Formula & Symmetry & experimental value & Theory & Remark & Result \\
\hline
chalcopyrite AgGaS2 & I-42d & electronic permittivity = 5.7 (chalcopyrite), refractive index = 2.4 (chalcopyrite, mid-infrared), size of the birefringence = 0.053 (single crystal, negative uniaxial) & r2SCAN & - & electronic permittivity 6.25; ionic permittivity 2.78; refractive index 2.50; birefringence 0.060; reflectance below the gap 0.184; electronic polarisability 13.1 Å³ per formula unit \\
pyrophanite (MnTiO3) & R-3 & refractive index = 2.21 (at 589 nm, along c), size of the birefringence = 0.27 (pyrophanite, at 589 nm) & PBEsol+U & - & electronic permittivity 5.94; ionic permittivity 17.3; refractive index 2.44; birefringence 0.206; reflectance below the gap 0.175; electronic polarisability 8.05 Å³ per formula unit \\
Ni$_2$Pt$_3$O$_8$ & No. 12 & - & HSE06 & - & electronic permittivity 5.99; refractive index 2.45; birefringence 0.416; reflectance below the gap 0.176; electronic polarisability 21.9 Å³ per formula unit \\
Bi$_2$Cu$_2$O$_2$TeSe & No. 99 & - & r2SCAN & - & electronic permittivity 14.7; ionic permittivity 105; refractive index 3.83; birefringence 0.334; reflectance below the gap 0.343; electronic polarisability 28.9 Å³ per formula unit \\
Ca$_4$TbO(BO$_3$)$_3$ & No. 8 & - & HSE06 & - & electronic permittivity 2.90; refractive index 1.70; birefringence 0.037; reflectance below the gap 0.067; electronic polarisability 20.6 Å³ per formula unit \\
AgZrO(PO$_4$) & No. 15 & - & r2SCAN & - & electronic permittivity 3.66; ionic permittivity 16.9; refractive index 1.91; birefringence 0.143; reflectance below the gap 0.098; electronic polarisability 11.9 Å³ per formula unit \\
K2VF5·H2O & C2/c & - & r2SCAN+U and PBEsol+U & has imaginary modes & electronic permittivity 2.17; refractive index 1.47; birefringence 0.041; reflectance below the gap 0.037; electronic polarisability 10.0 Å³ per formula unit; highest polar longitudinal frequency 3412 cm-1 \\
Ba$_2$CdTe$_3$ & No. 62 & - & r2SCAN and r2SCAN+rVV10 & - & electronic permittivity 6.48; ionic permittivity 6.32; refractive index 2.55; birefringence 0.031; reflectance below the gap 0.190; electronic polarisability 34.6 Å³ per formula unit \\
Li$_2$In$_2$SiS$_6$ & No. 9 & - & HSE06 & - & electronic permittivity 4.57; refractive index 2.14; birefringence 0.144; reflectance below the gap 0.131; electronic polarisability 31.9 Å³ per formula unit \\
La3Ga5HfO14 & P321 & - & r2SCAN & - & electronic permittivity 3.83; refractive index 1.96; birefringence 0.023; reflectance below the gap 0.105; electronic polarisability 35.7 Å³ per formula unit; highest polar longitudinal frequency 747 cm-1 \\
Tl$_2$SnS$_3$ & No. 12 & - & HSE06 & - & electronic permittivity 7.18; refractive index 2.68; birefringence 0.102; reflectance below the gap 0.208; electronic polarisability 26.2 Å³ per formula unit \\
CuZrTiO5 & P212121 & - & r2SCAN and HSE06 & - & electronic permittivity 4.86; ionic permittivity 16.8; refractive index 2.20; birefringence 0.129; reflectance below the gap 0.141; electronic polarisability 11.9 Å³ per formula unit \\
rock-salt LiCl & Fm-3m & electronic permittivity = 2.78, refractive index = 1.662 (at 589.3 nm, immersion method) & r2SCAN & - & electronic permittivity 2.83; ionic permittivity 9.43; refractive index 1.68; birefringence 0.000; reflectance below the gap 0.065; electronic polarisability 3.02 Å³ per formula unit \\
MgBeO$_2$ & No. 33 & - & r2SCAN & - & electronic permittivity 2.89; ionic permittivity 4.30; refractive index 1.70; birefringence 0.012; reflectance below the gap 0.067; electronic polarisability 3.33 Å³ per formula unit \\
chalcopyrite BeGeN$_2$ & - & - & r2SCAN & - & electronic permittivity 4.93; ionic permittivity 4.19; refractive index 2.22; birefringence 0.021; reflectance below the gap 0.143; electronic polarisability 4.98 Å³ per formula unit \\
CdBeO2 & Pna21 & - & HSE06 & - & electronic permittivity 3.86; refractive index 1.96; birefringence 0.052; reflectance below the gap 0.106; electronic polarisability 4.89 Å³ per formula unit \\
RbCu$_2$Br$_3$ & No. 63 & - & r2SCAN and r2SCAN+rVV10 & - & electronic permittivity 3.59; refractive index 1.89; birefringence 0.065; reflectance below the gap 0.096; electronic polarisability 18.0 Å³ per formula unit; highest polar longitudinal frequency 222 cm-1 \\
Sr$_2$FeSbO$_6$ & No. 12 & - & HSE06 & - & electronic permittivity 4.26; refractive index 2.06; birefringence 0.014; reflectance below the gap 0.121; electronic polarisability 15.5 Å³ per formula unit \\
CaMn$_3$(CO$_3$)$_4$ & No. 155 & - & r2SCAN+U and HSE06 & has imaginary modes & electronic permittivity 2.88; refractive index 1.70; birefringence 0.194; reflectance below the gap 0.067; electronic polarisability 20.3 Å³ per formula unit; highest polar longitudinal frequency 1591 cm-1 \\
Zn3In2Se6 & R3 & - & r2SCAN and r2SCAN+rVV10 & - & electronic permittivity 6.70; ionic permittivity 3.48; refractive index 2.59; birefringence 0.002; reflectance below the gap 0.196; electronic polarisability 43.4 Å³ per formula unit \\
Cs$_3$Ti$_2$Br$_9$ & No. 36 & - & HSE06 & - & electronic permittivity 3.42; refractive index 1.85; birefringence 0.087; reflectance below the gap 0.089; electronic polarisability 49.6 Å³ per formula unit \\
KPr(SO4)2 & P-1 & - & r2SCAN & - & electronic permittivity 2.75; ionic permittivity 5.41; refractive index 1.66; birefringence 0.081; reflectance below the gap 0.061; electronic polarisability 14.1 Å³ per formula unit \\
chalcopyrite LiGaTe$_2$ & No. 122 & - & HSE06 & - & electronic permittivity 6.43; refractive index 2.54; birefringence 0.090; reflectance below the gap 0.189; electronic polarisability 18.1 Å³ per formula unit \\
Ag3SbSe2S2 & C2 & - & r2SCAN and r2SCAN+rVV10 & - & electronic permittivity 9.78; ionic permittivity 2.96; refractive index 3.13; birefringence 0.370; reflectance below the gap 0.266; electronic polarisability 34.6 Å³ per formula unit \\